First-principles data

formula; space group; case; experiment; functional; result
BaHgSi; P6_3/mmc, No. 194; -; -; DFT (PBEsol); "density 7.145 g/cm³; mean distance to the nearest neighbour 2.921 Å; lattice constant a 4.514 Å; lattice constant c 9.641 Å; mean distance from the Hg site to its 3 nearest neighbours 2.606 Å"
MnRhPdGa; F-43m, No. 216; -; -; DFT-LDA; volume 13.3 Å³ per atom
skippenite (Bi2Se2Te); -; -; volume 29.43 Å³/atom (diffraction); rev-vdW-DF2; volume 30.8 Å³ per atom
Sr2AuO2I; R-3m, No. 166; lattice parameters set to Ba2AuO2I values; -; MGGAC; calculated band gap 2.79 eV